Simulation summary

| Compound | Space group | System | Method | Mean atomic volume [Å³/atom] | measured |
|---|---|---|---|---|---|
| CrTiSi3C5 | P3m1, #156 | - | r2SCAN+rVV10 | 11.1 | - |
| HfTa2CN2 | I4mm, #107 | - | r2SCAN+D3(BJ)+SOC | 11.1 | - |
| HgBe3S2Se2 | Pmm2, #25 | - | r²SCAN | 18.3 | - |
| MgInAlTe4 | I-4 | - | HSE06 | 34.7 | - |
| VS2 | R3m | -3.6% uniaxial strain along [1-100] | HSE06+D3(BJ) | 15.9 | - |
| Sn5Se7 | C2/m | - | SevenNet-l3i5 (machine-learned potential) | 28.4 | - |
| Sc6Si2Te3Se | C2, #5 | - | r²SCAN | 23.1 | - |
| ScBi2SbS6 | P1, #1 | under uniaxial strain of +2.4% in the [001] direction | PBEsol | 25.6 | - |
| CsRbNa2S2 | P4mm | - | MS2 | 29.0 | - |
| Cu3Au-type Pt3Sn | - | - | PET-OMAD-S (machine-learned potential) | 16.0 | volume = 16.00 Å³/atom (diffraction) |
| Ba2SrCa | Cmm2 | - | PBEsol | 51.6 | - |
| intermetallic Sc2CoAg | P4/mmm, #123 | - | LDA | 16.3 | - |